DFT results

Compound; Space group; Case; measured; Functional; Result
PdSb2; Pa-3; (210) surface; -; r²SCAN; work function 4.71 eV
GaPPd5; #123; -; -; r2SCAN, with independent particles; "film's extinction coefficient k at 193 nm 1.48; film's refractive index n at 193 nm 1.72"
AgPdTl; #194; -; -; r2SCAN+rVV10; theoretical band gap 0.00 eV
brookite titanium dioxide; #61; (001) facet; TiO2 (brookite, Pbca): mean surface energy = 1 J/m² (calorimetry); r²SCAN; surface energy 1.05 J/m²
Cs2PSe5; P-1; -; -; HSE06; theoretical least direct gap 2.46 eV
SSb4Sc5; #139; -; -; r2SCAN+rVV10; "density 5.21 g/cm³; energy above competing phases 54 meV/atom; cohesive energy 4.82 eV/atom; states at Fermi level 0.26 per eV per atom"
Cu2RbS4V; #40; -; volume = 22.71 Å³/atom (293 K, diffraction); r²SCAN; volume 22.9 Å³ per atom
ZrGeTe3; Pnma; (001) surface; -; r²SCAN; ionization potential 4.73 eV